{"compound": "Al3 La1 Te6", "space_group": "P21/c, #14", "method": "r²SCAN+rVV10", "cell volume per atom [Å3/atom]": 33}
{"compound": "Li8 Mn3 O15 Si4", "space_group": "Cm, #8", "method": "r²SCAN+U", "net magnetization μ₀M with unconstrained spin directions [T]": 0.00, "energy of the FM state above the lowest magnetic order (collinear or noncollinear) [meV per magnetic atom]": 195}
{"compound": "Au3 Pd1 V1", "space_group": "Cm, #8", "method": "DFT-r2SCAN", "enthalpy of formation [eV/atom]": -0.2}
{"compound": "Ba2 H3 La2 O9 Ti4", "space_group": "P63/mmc, #194", "method": "DFT-r2SCAN", "bulk modulus B [GPa]": 141}
{"compound": "Cu1 F6 Tl1", "space_group": "Fm-3m, #225", "system": "(111) facet", "method": "DFT-r2SCAN", "specific surface energy [J/m²]": 0.6}
{"compound": "In1 Ni1 Pt2", "space_group": "P4/mmm, #123", "method": "DFT-r2SCAN", "magnetic moment [μ_B/atom]": 0.2}
{"compound": "Y2ZnRuO6", "space_group": "P21/c", "method": "DFT-r2SCAN", "crystallographic density D_x [g/cc]": 5.81, "energy above the convex hull of competing phases [meV atom⁻¹]": 62, "E_coh per atom [eV/atom]": 5.90}
{"compound": "c-boron arsenide", "method": "r²SCAN+rVV10", "cell volume per atom [Å3/atom]": 14, "expt.": "volume 13.63 Å³/atom (diffraction)"}
{"compound": "Cr1 Ge1 Y6", "space_group": "P21/m, #11", "method": "DFT-r2SCAN", "cell volume per atom [Å3/atom]": 29}
{"compound": "AlTiS3", "space_group": "P63/mmc", "method": "r²SCAN+rVV10", "remark": "the magnetic order is undecided", "largest site-resolved magnetic moment [μ_B]": 0.47, "magnetisation μ_0M [T]": 0.00, "abs(P(E_F)) [%]": 0.00, "lowest energy among non-FM spin configurations, referenced to FM [meV per magnetic atom]": -2}
{"compound": "O4 Ti2 V1", "space_group": "P1, #1", "method": "r²SCAN+U", "crystallographic density D_x [g/cc]": 4.69, "energy above the convex hull of competing phases [meV atom⁻¹]": 49}
{"compound": "KBiTc2O6", "space_group": "Pmn21", "system": "(101) surface", "method": "r²SCAN+rVV10", "remark": "may be polar", "specific surface energy [J/m²]": 1.5}